First-principles data

Q: What does LDA give for Co4HfZrSi4 (space group No. 123) (uniaxially strained by +3.6% along [110], zero transverse strain)?
A: The calculated Eg is 0.00 eV.

Experimentally, unstrained WSe2 (2H, P63/mmc) has a band gap of 1.2 eV.
Task: estimate the PBE0@PBE result for 2H-tungsten(IV) selenide ((0001) biaxial strain, ε = +2.4%).
Answer: calculated Eg 1.89 eV

Q: What does r²SCAN give for Ni3Pd3In2 (space group R3m) (at 3 GPa)?
A: The calculated Eg is 0.00 eV.

Q: What does r²SCAN give for B2 AlRh (space group No. 221)?
A: The calculated Eg is 0.00 eV.

Task: estimate the HSE06@PBE result for HgZnS2 (space group No. 160) (at a pressure of 2 GPa).
Answer: calculated Eg 1.35 eV

Q: What does PBE0 give for SnGe3 (space group P3m1)?
A: The calculated Eg is 0.00 eV.

Q: What does vdW-DF-cx give for La2CuAl (space group No. 123)?
A: The calculated Eg is 0.00 eV.

In experiments on unstrained MgTe (zincblende, F-43m), the band gap is 3.4 eV (direct, low temperature).
Task: estimate the PBEsol result for NiAs-type magnesium telluride (space group No. 194) ((10-10) biaxial strain, ε = +2%).
Answer: calculated Eg 0.78 eV

Q: What does LAK give for W3Mo2 (space group No. 12)?
A: The calculated Eg is 0.00 eV.

Q: What does PBEsol give for BaPbTi2O6 (space group No. 25) (+3% (001) biaxial strain, out-of-plane dimension fixed)?
A: The calculated Eg is 1.89 eV.

Q: What does HSEsol give for InSc3AlN5 (space group No. 8)?
A: The calculated Eg is 2.21 eV.

Task: estimate the PBE0 result for NaLiSO (space group No. 156).
Answer: calculated Eg 2.19 eV